First-principles data

InAl4P5 [R3m]
functional: r²SCAN
cell volume per atom: 21.5 Å³/atom

CdI2-type silicon(IV) sulfide
functional: rev-vdW-DF2
cell volume per atom: 18.2 Å³/atom
observed: SiS2 (I-42d): volume 21.34 Å³/atom (diffraction)